DFT results

| formula | symmetry | system | method | remark | result | measured |
|---|---|---|---|---|---|---|
| Sc(111) surface | Fm3̄m, no. 225 | 5.4 Å film | r2SCAN | - | electron work function 3.57 eV | Sc (hcp, P63/mmc): work function = 3.5 eV |
| FeB-type TiSi | Pnma | - | LDA | - | heat of formation -0.84 eV atom⁻¹ | formation enthalpy = -39.2 kcal/mol (orthorhombic) |
| B20 CoSi(001) surface | P2₁3, no. 198 | 6.6 Å film | PBEsol | - | specific surface energy 2.24 J m-2 | - |
| SnCuO₂ | P4mm, no. 99 | 2D sheet, 4 layers | PBE+D3(BJ) | doubtful | energy of cleavage 0.50 J m-2 | - |
| Al₃Ga₂InN₆ | Cm, no. 8 | neutral Al vacancy (site 1 of 3), 36-atom cell, from the pure elements | MACE-MPA-0 (machine-learned potential) | - | formation enthalpy 8.52 eV | - |
| GeBiSbS₄ | R3m, no. 160 | 2D sheet, 2 layers | rev-vdW-DF2 | - | energy of cleavage 0.32 J m-2 | - |
| BaZrS3 | P3m1 | - | HSE06@PBE | - | calculated E_gap 2.28 eV | BaZrS3 (Pnma): band gap = 1.92 eV (single crystal, 295 K, band-to-band photoluminescence) |
| IrRhCu6 | P-6m2 | neutral Ir-on-Cu antisite (site 1 of 2), 24-atom cell | PBE | - | density of states N(E) averaged over approximately EF ± 0.4 eV 0.868 states/eV per atom | - |
| δ-MoN | P6₃mc, no. 186 | - | PBE | - | density of states N(E) averaged over approximately EF ± 0.4 eV 0.403 states/eV per atom | - |
| Ga₂CO | R3m, no. 160 | - | r2SCAN | - | heat of formation -0.58 eV atom⁻¹ | - |
| Hf3ZrSe8 | P2/m | neutral Hf vacancy (site 3 of 3), 24-atom cell | HSE06 | doubtful: the moment doesn't fit the electron count, so bands are partly filled on this k-mesh | calculated gap between the highest occupied and lowest unoccupied levels 0.000 eV; net spin magnetisation per cell 1.25 μB; maximum atom-resolved spin moment 0.147 μB | - |
| CoIrSi₂(001) surface | P2₁, no. 4 | 18.5 Å film | AM05 | - | electron work function 4.61 eV | - |
| Cd₃ZnS₄ | Cm, no. 8 | - | PBEsol | - | calculated largest eigenvalue gap in the neighborhood of the Fermi level 1.167 eV; calculated gap between the highest occupied and lowest unoccupied levels 1.167 eV | - |
| tetragonal WSi₂(100) surface | - | 4.8 Å film | MACE-MPA-0 (machine-learned potential) | - | specific surface energy 2.51 J m-2 | - |
| TaWSeTe₃ | P3m1, no. 156 | In on the W site, 1 in 4 | LDA | doubtful: it includes the strain energy of another functional's geometry | substitutional energy 2.11 eV | - |
| Al₃GaO₆ | R3, no. 146 | Zn on the Ga site, 1 in 4 | SevenNet-l3i5 (machine-learned potential) | - | substitutional energy 2.36 eV | - |
| CdPbSSe(112̄0) surface | R3m, no. 160 | 8.3 Å film | HSE06@PBE | - | conduction band minimum below the vacuum level 3.34 eV | - |
| TiHfN(010) surface | Cmmm, no. 65 | 14.9 Å film | PBEsol | - | calculated E_gap 0.00 eV | - |
| FeSc₂O₃S | P6̄m2, no. 187 | - | PBEsol | - | density of states N(E) averaged over approximately EF ± 0.4 eV 0.264 states/eV per atom; near-EF spin polarization -70.25 %; maximum atom-resolved spin moment 3.417 μB | - |
| Ga₂YN₃ | P3m1, no. 156 | Zn on the Ga site (site 2 of 2), 1 in 8 | PBE | - | net spin magnetisation per cell 0.998 μB; maximum atom-resolved spin moment 0.162 μB | - |
| TaK₃O₈ | I4̄2m, no. 121 | neutral O vacancy (5-fold site), 24-atom cell | r2SCAN | - | average displacement of first-nearest-neighbor atoms away from the defect site -0.609 Å; maximum displacement of a host atom from its unrelaxed position 0.609 Å | - |
| MoTe2 | P21/m | Bi substituting for Te (site 2 of 4), 12.5% Bi | r2SCAN+D3(BJ) | - | cell parameter a 6.343 Å; cell length b 3.499 Å; c 13.69 Å; average distance from the impurity site to the 3 nearest atoms 2.837 Å; relative change in mean atomic volume -1.386 % | - |
| AlB2-type HfB₂ | P6/mmm, no. 191 | neutral Hf vacancy, 24-atom cell | r2SCAN | - | average displacement of first-nearest-neighbor atoms away from the defect site -0.006 Å; maximum displacement of a host atom from its unrelaxed position 0.018 Å | - |
| Ba₄Se₃S₅ | P1, no. 1 | - | MACE-MPA-0+D3(BJ) (machine-learned potential) | - | isotropic shear modulus μ (Hill approximation) 10.56 GPa; aggregate Young's modulus Y (VRH) 28.93 GPa; maximum zone-centre phonon frequency ω_max of the modelled cell 423.4 cm-1; energy relative to the composition-weighted average of BaSe₂ and BaS₂ in their C2/c forms 28.69 meV atom⁻¹; polycrystalline Poisson's ratio ν (Hill average) 0.370; aggregate compressional wave velocity VP 3.471 km s⁻¹ | - |
| rock-salt YN(001) surface | - | 17.2 Å film | r2SCAN | - | average nearest-neighbor distance 2.393 Å; distance between the top and bottom atomic planes of the slab 14.57 Å; min. internuclear distance 2.343 Å | - |
| Ni₃Ru | Pmmn, no. 59 | - | PBEsol | - | density of states N(E) averaged over approximately EF ± 0.2 eV 1.791 states/eV per atom | - |
| R8 Ge | - | - | PBE | - | density of states N(E) averaged over approximately EF ± 0.4 eV 0.129 states/eV per atom | - |
| GaInB₆Sb₈ | Amm2, no. 38 | - | PBE+D3(BJ) | doubtful: it includes the strain energy of another functional's geometry | heat of formation 0.43 eV atom⁻¹ | - |
| Si₂GeC | P6₃mc, no. 186 | N on the C site, 1 in 8 | r2SCAN | - | substitutional energy 0.22 eV | - |
| TiZrSi₄(110) surface | F222, no. 22 | 4.3 Å film | LDA | - | calculated E_gap 0.00 eV | - |
| InAl₂Sc₃N₆ | Pmm2, no. 25 | - | SevenNet-l3i5 (machine-learned potential) | - | maximum zone-centre phonon frequency ω_max of the modelled cell 689.5 cm-1; energy relative to the composition-weighted average of ScInN₂ and ScAlN₂ in their Pmm2 forms 29.11 meV atom⁻¹ | - |
| Y₂CO(101̄0) surface | R3̄m, no. 166 | 5.0 Å film | r2SCAN | - | density of states N(E) averaged over approximately EF ± 0.2 eV 0.342 states/eV per atom | - |